First-principles data

Fe5Ir in Cmmm, no. 65 by r²SCAN -> shear modulus G 81 GPa, E-modulus 215 GPa
(010)-oriented Ti3SiC surface in Cmcm, no. 63 by r²SCAN -> surface energy 2.29 J m-2
Cd11Zn4AuTe16 in I-42m, no. 121 by r²SCAN+rVV10 -> volume per atom 32.5 Å^3/atom
Cu2TcI6 in R-3 by r²SCAN+rVV10 -> volume per atom 31.7 Å^3/atom
LiSnSbSe3 in P3m1 by r²SCAN+rVV10 -> shear modulus G 23 GPa, E-modulus 59 GPa
(100)-oriented NiGeSb surface in P2_1/c, no. 14, another cut, no spin by r²SCAN -> surface energy 0.95 J m-2
Y2MgSe4 spinel by HSE -> theoretical Eg (direct) 2.19 eV, bandgap calculated with spin–orbit coupling (SOC) 2.04 eV, volumetric mass density 4.37 g/cm^3, E_hull (compound itself excluded from the hull) 4 meV per atom
Ba2LaBiO6 in C2/m, no. 12 by r²SCAN+rVV10 -> formation energy per atom -2.67 eV per atom
Y2PtGe in P2_1/m, no. 11 by r²SCAN -> shear modulus G 48 GPa, E-modulus 122 GPa
Mn2Pt5Zn in Pbam by r²SCAN -> volumetric mass density 16.21 g/cm^3, E_hull (compound itself excluded from the hull) 4 meV per atom, cohesion energy 5.14 eV per atom, D(EF) 0.39 per eV per atom
CdZn2Te2Se in Cc, no. 9 by HSE06+D3 -> volume per atom 27.4 Å^3/atom
Y3CuSn2 in Pnma, no. 62 by r²SCAN+rVV10 -> magnetization M 0.00 μB/atom
Sc2Ni3IrSi4 in P4mm, no. 99 by r²SCAN -> shear modulus G 55 GPa, E-modulus 149 GPa
Sr3Ga2O6 in R-3c, no. 167 by HSE -> theoretical Eg (direct) 5.00 eV
KNd2NbO6 in C2/m, no. 12 by r²SCAN (remark: 4f moments left out) -> magnetization M 0.00 μB/atom
BaSrNb2O6 in Fm-3m, no. 225 by r²SCAN -> E_surf for the lowest-energy termination of the most easily formed face 0.63 J m-2, work function ϕ of the energetically favoured termination of the easiest-to-form crystal face 1.00 eV
CaGeSe2 in Pm by the study of doping limits (r²SCAN+rVV10, against HSE06's band edges) -> n-type dopability limit below the conduction-band minimum (CBM) 0.765 eV, p-type Fermi level limit above Ev -0.39 eV
NaMg3Al8 in P3m1 by r²SCAN -> magnetization M 0.00 μB/atom
(010)-oriented Lu2Mo4O15 surface in P2_1/c, no. 14 by r²SCAN -> E_ads(H2O) on a metal or metalloid ion -1.42 eV, E_ads(NH3) on a metal or metalloid ion -1.47 eV, adsorption energy difference (H2O minus NH3) at a metal or metalloid cation site 0.05 eV
BaCu2Ge in Pmmn, (001) surface by r²SCAN -> Ead of H using r²SCAN -0.706 eV, r2SCAN Ead(CO) -0.97 eV, atomic hydrogen adsorption energy minus CO adsorption energy from the r²SCAN meta-GGA 0.26 eV
ZnMoO4 in P-1 by r²SCAN+U -> volumetric mass density 4.34 g/cm^3, E_hull (compound itself excluded from the hull) 7 meV per atom [experiment: density 4.34 g/cm³]
HgBeS2 in I-42d, no. 122 by r²SCAN, quasi-harmonic to first order -> mean linear thermal expansion coefficient at 300 K from r2SCAN 8.1 ×10⁻⁶ K⁻¹, mean linear CTE (300–1000 K, r2SCAN) 9.5 ×10⁻⁶ K⁻¹, thermodynamic Gruneisen parameter γth at T = 300 K from the r2SCAN meta-GGA 0.98, thermal pressure coefficient αK_T at 300 K calculated with r²SCAN 1.79 MPa/K
claudetite (As2O3) in P21/c by r²SCAN+rVV10 (remark: without LO-TO splitting) -> highest phonon wavenumber at q = 0 (without LO–TO splitting) 854 1/cm [experiment: highest zone-centre phonon 814 cm⁻¹ (Raman)]
Sb8Se9S3 in P-1, interstitial Ni by r²SCAN+rVV10, against HSE06's band edges -> donor level below the CBM 0.77 eV, min(ET − EV, EC − ET) for the deepest defect level 0.71 eV